First-principles data

cubic CsHgCl3 (Pm-3m) / PBEsol+D3 (remark: without LO-TO splitting) / top zone-centre optical mode 241 cm-1
rhombohedral MgCd4O5 (R3m) / SevenNet-l3i5+D3(BJ) (machine-learned potential) / C44 14.62 GPa / ν (Hill average) 0.415 / isotropic aggregate VP 4.727 km s⁻¹ / aggregate shear-wave velocity VS 1.804 km s⁻¹ / Debye temperature from elastic wave velocities 242.7 K
Li6F5Br (P2/m), at 2 GPa / PBE (remark: doubtful) / hole conductivity effective mass (directional harmonic mean) 0.565 m_0
Mg3CTe (Pm-3m), -1.6% biaxial strain in the (001) plane / PBEsol+D3(BJ) / volume 17 Å³/atom
L10 NiFe (P4/mmm), pressure: 20 GPa / PBE / volumetric strain -8.383 %
tetragonal FeCo6Pt (P4/mmm), (110) biaxial strain, ε = +0.75% / PET-OMat-S (machine-learned potential) / volume 12 Å³/atom
orthorhombic TlGaSTe (Fmmm), pressure: 1 GPa / HSE03 / calculated energy gap 0.0 eV
Ta (Im-3m) / AM05 / volume 18 Å³/atom; vs lab value: volume = 18.01 Å³/atom (diffraction)
trigonal Ge2SbGaTe5 (P3m1) / vdW-DF-C09 / enthalpy of formation -0.1 eV atom⁻¹
cubic PdSe (palladium monoselenide) (F-43m) / optB86b-vdW (remark: doubtful: it includes the strain energy of another functional's geometry) / E − E(P42/m) 265.1 meV/atom
monoclinic MgZnO2 (Cm), (001) biaxial strain, ε = -3% / PBEsol / calculated energy gap 1.9 eV; vs lab value: Mg0.5Zn0.5O (alloy): band gap = 4.5 eV (film, metastable solid solution)
hexagonal TaMoSe4 (P-6m2) / rev-vdW-DF2 / average DOS within approximately ±0.2 eV of the Fermi level 0.425 states/eV per atom / modulus of rigidity (Hill average) 27.50 GPa / Young's modulus (Voigt–Reuss–Hill average) 69.16 GPa / C11 163.1 GPa / C12 51.94 GPa / C13 15.42 GPa
monoclinic PbZn3Se2Te2 (Pm) / LDA / electron band mass 0.30 m_0
Ni3Au4 (Cm), spins ferromagnetic / PBEsol / net spin moment 0.2 μB/atom
orthorhombic Sc4GaN5 (Immm) / PBEsol / enthalpy of formation -1.7 eV atom⁻¹
L12 scandium trialuminide, pressure: 12 GPa / PBE / unit-cell parameter a 3.958 Å / ρ 3.371 g/cm^3 / average nearest-neighbour interatomic distance 2.799 Å / minimum first-shell distance around Al 2.799 Å / maximum first-shell bond length around aluminum 2.799 Å / volumetric strain -10.44 %; vs lab value: ScAl3 (L12 ordered cubic, Pm-3m) at ambient pressure: a = 4.103 Å (300 K); ScAl3 (Pm-3m) at ambient pressure: density = 3.032 g/cm³ (X-ray density)